Simulation summary

At the PBE+D3(BJ) level, Cs3SbAsBr9 (P3m1) shows a formation energy per atom of -1.55 eV atom⁻¹.
At the HSE06 level, GeHf3O8 (C2) (+2.25% shear strain between [001] and [010]) shows a calculated band-gap energy of 6.00 eV.
According to PBE, PdNi7Si8 (Pm) (+1% biaxial strain in the (010) plane) has a N(E) within ~0.4 eV of EF of 0.312 states/eV per atom, a strain energy per atom of 0.365 meV per atom and an average in-plane stress (tensile positive) of 0.605 GPa.
According to PET-OMat-S (machine-learned potential), NbCo2 (Fd-3m, #227) ((111) biaxial strain, ε = +1%) has a V/N of 12.8 A^3/atom. In the lab, unstrained NbCo2 (Fd-3m) shows a volume of 12.95 Å³/atom (diffraction).
At the r2SCAN level, fresnoite (Ba2TiSi2O8) ((001) biaxial strain, ε = +1.5%) shows a relative change in the (001) interplanar spacing of -1.524 %.
According to PBE, Pb3CdSn2Te6 (Amm2, #38) (-3% biaxial strain in (100), no Poisson relaxation) has an avg. NN distance rNN of 3.065 angstrom, a shortest Te–X distance (X in the first shell) of 2.977 angstrom and a d_max from Te to its first coordination shell of 3.241 angstrom.
According to PET-OMat-S (machine-learned potential), CeHfN2 (P4/mmm, #123) has a bulk elastic modulus of 196 GPa.
According to PBEsol, Li3Ag3PAs (P3m1) has a V/N of 16.3 A^3/atom.